Calculated properties

[r2SCAN] CdBeSe2 [Cm]: slope of Eg versus pressure = 42.8 meV/GPa, calculated band gap volume deformation potential = -2.66 eV, calculated V(∂Eg^dir/∂V) = -2.66 eV, bulk modulus of elasticity = 62.2 GPa
[r2SCAN] MgYb2S4 [Fd-3m]: slope of Eg versus pressure = 3.6 meV/GPa, calculated band gap volume deformation potential = -0.23 eV, calculated V(∂Eg^dir/∂V) = -0.27 eV, fractional change in magnetic moment per fractional change in volume = -0.21, bulk modulus of elasticity = 65.4 GPa
[r2SCAN] Rb3AsO4 [Pnma]: slope of Eg versus pressure = 116 meV/GPa, calculated band gap volume deformation potential = -4.09 eV, calculated V(∂Eg^dir/∂V) = -3.92 eV, bulk modulus of elasticity = 35.1 GPa
[r2SCAN] BeTe [P42/mnm]: slope of Eg versus pressure = -61.1 meV/GPa, calculated band gap volume deformation potential = 3.30 eV, calculated V(∂Eg^dir/∂V) = 2.35 eV, bulk modulus of elasticity = 54.0 GPa [experiment: BeTe (zinc blende (B3), F-43m): bulk modulus 66.8 GPa (powder, 300 K)]
[r²SCAN+rVV10] In2MnSeS3 [P1]: slope of Eg versus pressure = 10.8 meV/GPa, calculated band gap volume deformation potential = -0.38 eV, calculated V(∂Eg^dir/∂V) = -0.38 eV, fractional change in magnetic moment per fractional change in volume = 0.04, bulk modulus of elasticity = 35.3 GPa
[r2SCAN] InGeTaO6 [P-31c]: slope of Eg versus pressure = 47.2 meV/GPa, calculated band gap volume deformation potential = -8.50 eV, calculated V(∂Eg^dir/∂V) = -7.98 eV, bulk modulus of elasticity = 180 GPa
[r²SCAN+rVV10] AlBa2SbSe5 [Cmc21]: slope of Eg versus pressure = -23.0 meV/GPa, calculated band gap volume deformation potential = 0.94 eV, calculated V(∂Eg^dir/∂V) = 0.07 eV, bulk modulus of elasticity = 40.9 GPa
[r²SCAN+rVV10] BaFe2Se3 [Pmc21]: slope of Eg versus pressure = -38.6 meV/GPa, calculated band gap volume deformation potential = 1.49 eV, calculated V(∂Eg^dir/∂V) = 1.36 eV, fractional change in magnetic moment per fractional change in volume = 0.20, bulk modulus of elasticity = 38.8 GPa [experiment: BaFe2Se3 (Pnma): bulk modulus 33 GPa (powder, synchrotron X-ray diffraction in a diamond anvil cell with helium)]
[r2SCAN] BaSF6 [C2]: slope of Eg versus pressure = 1.4 meV/GPa, calculated band gap volume deformation potential = -0.04 eV, calculated V(∂Eg^dir/∂V) = -0.17 eV, bulk modulus of elasticity = 28.5 GPa
[r2SCAN] ScSrSi4N7 [P63mc]: slope of Eg versus pressure = 26.7 meV/GPa, calculated band gap volume deformation potential = -5.25 eV, calculated V(∂Eg^dir/∂V) = -4.99 eV, bulk modulus of elasticity = 197 GPa
[r²SCAN+rVV10] AsF5 [I4/m]: slope of Eg versus pressure = -4.6 meV/GPa, calculated band gap volume deformation potential = 0.08 eV, calculated V(∂Eg^dir/∂V) = -0.89 eV, bulk modulus of elasticity = 17.0 GPa
[r2SCAN] LiPbPO4 [Pna21]: slope of Eg versus pressure = -53.2 meV/GPa, calculated band gap volume deformation potential = 2.63 eV, calculated V(∂Eg^dir/∂V) = 1.29 eV, bulk modulus of elasticity = 49.4 GPa
[r2SCAN] K3EuP2O8 [P21/m]: slope of Eg versus pressure = 22.7 meV/GPa, calculated band gap volume deformation potential = -1.26 eV, calculated V(∂Eg^dir/∂V) = -1.39 eV, fractional change in magnetic moment per fractional change in volume = 0.12, bulk modulus of elasticity = 55.3 GPa
[r²SCAN+rVV10] C6H6AgBF4N4 [Pc]: slope of Eg versus pressure = -210 meV/GPa, calculated band gap volume deformation potential = 3.16 eV, calculated V(∂Eg^dir/∂V) = 3.13 eV, bulk modulus of elasticity = 15.0 GPa
[r2SCAN] Mg2Ba2As2O [C2/m]: slope of Eg versus pressure = -14.7 meV/GPa, calculated band gap volume deformation potential = 0.75 eV, calculated V(∂Eg^dir/∂V) = -0.02 eV, bulk modulus of elasticity = 50.9 GPa
[r2SCAN] LiBeBO3 [P-1]: slope of Eg versus pressure = 85.7 meV/GPa, calculated band gap volume deformation potential = -7.44 eV, calculated V(∂Eg^dir/∂V) = -6.64 eV, bulk modulus of elasticity = 86.8 GPa
[r2SCAN] Lu2BaO4 [Pnma]: slope of Eg versus pressure = -6.8 meV/GPa, calculated band gap volume deformation potential = 0.91 eV, calculated V(∂Eg^dir/∂V) = 0.91 eV, bulk modulus of elasticity = 135 GPa
[r2SCAN] Li2Ca2P6O18·8H2O [P-1]: slope of Eg versus pressure = 96.3 meV/GPa, calculated band gap volume deformation potential = -3.50 eV, calculated V(∂Eg^dir/∂V) = -3.54 eV, bulk modulus of elasticity = 36.4 GPa
[r2SCAN] Sr2CoN2 [I4/mmm]: slope of Eg versus pressure = -33.3 meV/GPa, calculated band gap volume deformation potential = 2.49 eV, calculated V(∂Eg^dir/∂V) = 1.17 eV, fractional change in magnetic moment per fractional change in volume = 0.14, bulk modulus of elasticity = 74.7 GPa
[r²SCAN+rVV10] Ba3B2S6 [C2/c]: slope of Eg versus pressure = -26.7 meV/GPa, calculated band gap volume deformation potential = 0.98 eV, calculated V(∂Eg^dir/∂V) = 0.96 eV, bulk modulus of elasticity = 36.6 GPa
[r2SCAN] GaInZn2O5 [P63/mmc]: slope of Eg versus pressure = 19.5 meV/GPa, calculated band gap volume deformation potential = -3.37 eV, calculated V(∂Eg^dir/∂V) = -3.37 eV, bulk modulus of elasticity = 173 GPa
[r²SCAN+rVV10] C2H5NaO6P2Zn [P21/c]: slope of Eg versus pressure = 74.8 meV/GPa, calculated band gap volume deformation potential = -2.62 eV, calculated V(∂Eg^dir/∂V) = -2.59 eV, bulk modulus of elasticity = 35.0 GPa
[r2SCAN] BaMg2P2O8 [P-3]: slope of Eg versus pressure = 41.6 meV/GPa, calculated band gap volume deformation potential = -3.06 eV, calculated V(∂Eg^dir/∂V) = -2.98 eV, bulk modulus of elasticity = 73.5 GPa
[r2SCAN] ordered Ba0.5Ca0.5ZrO3 [Imm2]: slope of Eg versus pressure = 18.3 meV/GPa, calculated band gap volume deformation potential = -2.91 eV, calculated V(∂Eg^dir/∂V) = -1.90 eV, bulk modulus of elasticity = 159 GPa
[r2SCAN] AlRuNbMg [F-43m]: slope of Eg versus pressure = -5.9 meV/GPa, calculated band gap volume deformation potential = 0.96 eV, calculated V(∂Eg^dir/∂V) = 1.13 eV, bulk modulus of elasticity = 164 GPa
[r²SCAN+rVV10] ordered CaTe0.8S0.2 [Immm]: slope of Eg versus pressure = -65.5 meV/GPa, calculated band gap volume deformation potential = 2.92 eV, calculated V(∂Eg^dir/∂V) = 2.16 eV, bulk modulus of elasticity = 44.5 GPa
[r2SCAN] Ti3O3N2 [Cm]: slope of Eg versus pressure = 2.6 meV/GPa, calculated band gap volume deformation potential = -0.50 eV, calculated V(∂Eg^dir/∂V) = -0.80 eV, bulk modulus of elasticity = 195 GPa
[r²SCAN+rVV10] Mn2Ba2Sb2O [P63/mmc]: slope of Eg versus pressure = -17.7 meV/GPa, calculated band gap volume deformation potential = 0.86 eV, calculated V(∂Eg^dir/∂V) = -0.43 eV, fractional change in magnetic moment per fractional change in volume = 0.15, bulk modulus of elasticity = 48.9 GPa
[r2SCAN] SnSrF6 [Fm-3m]: slope of Eg versus pressure = 88.0 meV/GPa, calculated band gap volume deformation potential = -4.56 eV, calculated V(∂Eg^dir/∂V) = -4.56 eV, bulk modulus of elasticity = 51.8 GPa
[r²SCAN+rVV10] GaInCa2Te5 [Cmc21]: slope of Eg versus pressure = -36.8 meV/GPa, calculated band gap volume deformation potential = 1.30 eV, calculated V(∂Eg^dir/∂V) = 0.88 eV, bulk modulus of elasticity = 35.4 GPa
[r2SCAN] MoZnRa2O6 [Fm-3m]: slope of Eg versus pressure = -5.5 meV/GPa, calculated band gap volume deformation potential = 0.74 eV, calculated V(∂Eg^dir/∂V) = -1.79 eV, bulk modulus of elasticity = 133 GPa
[r²SCAN+U] VHf2Sr3O9 [C2/m]: slope of Eg versus pressure = -8.6 meV/GPa, calculated band gap volume deformation potential = 1.47 eV, calculated V(∂Eg^dir/∂V) = 1.46 eV, fractional change in magnetic moment per fractional change in volume = 0.50, bulk modulus of elasticity = 172 GPa